Computed values

La2Lu2Si3 (P-6m2), at 1.5 GPa by PBE -> mean atomic volume 29.7 Å3/atom
cubic strontium titanium trioxide, +2.4% strain applied along the [111] axis by SevenNet-0 (machine-learned potential) -> mean atomic volume 12.4 Å3/atom [experimental value: unstrained SrTiO3 (Pm-3m): volume = 11.85 Å³/atom (diffraction)]
In3Cd2RhCe (P-4m2, tetragonal) by PET-OMat-S (machine-learned potential) -> mean atomic volume 23.9 Å3/atom
CuPTe2 (R3m, rhombohedral), pressure: 4 GPa by PBE -> mean atomic volume 20.9 Å3/atom
zincblende aluminium nitride by r2SCAN+D3(BJ) -> mean atomic volume 10.4 Å3/atom [experimental value: AlN (P63mc): volume = 10.43 Å³/atom (diffraction)]
HfPtSe4 (C2/m) by rev-vdW-DF2 -> mean atomic volume 23.5 Å3/atom
2H-molybdenum(IV) telluride (P6_3/mmc, hexagonal) by LDA -> mean atomic volume 24.2 Å3/atom [experimental value: volume = 24.96 Å³/atom (diffraction)]
Y4Pd4AlBi (P4/m) by PBE -> mean atomic volume 22.4 Å3/atom